We ran HSE06 on Dy2Sn2O7 [Fd-3m] and found that its enthalpy of formation is -2.67 eV/atom. When Dy2Sn2O7 (Fd-3m) is measured, the formation enthalpy is -3072 kJ/mol, or -2.894 eV/atom (drop solution calorimetry with the oxides' enthalpies). We ran r²SCAN+rVV10 on Bi2SeS2 [Pnma] and found that its enthalpy of formation is -0.45 eV/atom. We ran r2SCAN on LiSbS2 [C2/c] and found that its enthalpy of formation is -0.77 eV/atom. When PCl2F [Pnma] is calculated with r²SCAN+rVV10, the enthalpy of formation is -1.39 eV/atom.